Computed values

compound & symmetry & case & theory & remark & result & expt. \\
\hline
In$_{5}$Te$_{6}$ (indium telluride) & #12 & (110) facet & r2SCAN+rVV10 & - & workfunction 4.58 eV & - \\
Co2Si-type Sr$_{2}$Ge & - & - & HSE06 & - & computed smallest direct gap 0.78 eV & - \\
CeHf7O16 & P1 & - & HSE06 & - & computed band gap including spin-orbit coupling 3.56 eV & - \\
SrV2O5 & Pmmn & - & r2SCAN+U & without scattering by spins & BTE-calculated LTC along the a axis at 300 K using r2SCAN+U 10.06 W/(m K); lattice contribution to the thermal conductivity along b at 300 K (Peierls–Boltzmann equation, r2SCAN with a Hubbard U correction) 7.10 W/(m K); c-axis lattice thermal conductivity at 300 K from the Boltzmann transport equation with r2SCAN+U 4.58 W/(m K); maximum directional κ$_{L}$ at 300 K from the r2SCAN+U phonon Boltzmann transport equation 10.06 W/(m K); orientation-averaged κ$_{ph}$ at 300 K with all elements monoisotopic (Boltzmann transport, r2SCAN with a Hubbard U correction) 7.27 W/(m K) & - \\
Sc6Sb5S & C2/m & - & r2SCAN with the coupling to phonons & - & r2SCAN Sommerfeld coefficient 7.67 mJ/(mol K²) & - \\
NbMnSi (niobium manganese silicide) & #189 & - & r²SCAN & - & cell volume per atom 14.4 Å³/atom & volume 14.07 Å³/atom (diffraction) \\
pyrochlore Y$_{2}$Pt$_{2}$O$_{7}$ & - & - & r2SCAN with the gap of HSE06, with independent particles & - & imaginary refractive index k of the film at 365 nm 0.00; n$_{film}$(365 nm) 2.69 & - \\
Mn$_{2}$Cr$_{3}$O$_{12}$ (manganese chromium oxide) & #14 & - & r²SCAN & - & bulk modulus 31 GPa & - \\
Ag$_{2}$NiMnO$_{4}$ (silver nickel manganese oxide) & #10 & - & r2SCAN+U & - & min ω$_{opt}$(Γ) 81 cm⁻¹ & - \\
Cd$_{2}$ZnS$_{3}$ (cadmium zinc sulfide) & #36 & temperature: 600, bands: hse06, carriers: electrons, doping: 19 & phonons at Γ and the response to a field (r2SCAN+rVV10) & - & static dielectric constant ε$_{s}$ (AMSET input) 8.7; effective polar phonon energy 38 meV & - \\
Zr$_{4}$SiN$_{2}$ & #63 & - & phonons alone in r2SCAN, at 300 K & - & r2SCAN electron mean free path at 300 K, including any spin-orbit correction 3.6 nm; intrinsic (phonon-limited) resistivity ρ at 300 K 67.60 micro-ohm cm & - \\
GaSb$_{3}$O$_{6}$ & #36 & (010) facet & r²SCAN & - & E$_{surf}$ 0.10 J/m^2 & - \\
intermetallic PdBi & #14 & - & r²SCAN & - & shear modulus 24 GPa; E 67 GPa & - \\
BaRhCd & Pnma & - & r²SCAN & - & net spin moment 0.00 μB/atom & - \\
Cd$_{2}$OS & #122 & - & Boltzmann equation in r2SCAN & - & Wigner coherence term as a fraction of the total lattice thermal conductivity at 300 K (r2SCAN, Boltzmann transport) 2.47 %; lattice thermal conductivity anisotropy ratio κ$_{max}$/κ$_{min}$ at 300 K (BTE, r2SCAN) 1.09; lattice thermal conductivity along the least conductive direction at 300 K (BTE, r2SCAN) 4.96 W/(m K); mean fractional phonon linewidth at T = 300 K from r²SCAN Boltzmann transport calculations 1.26 %; average lattice thermal conductivity at 300 K (r2SCAN) 5.25 W/(m K) & - \\
intermetallic Ag$_{2}$Cd & #15 & - & r²SCAN & - & cell volume per atom 18.2 Å³/atom & - \\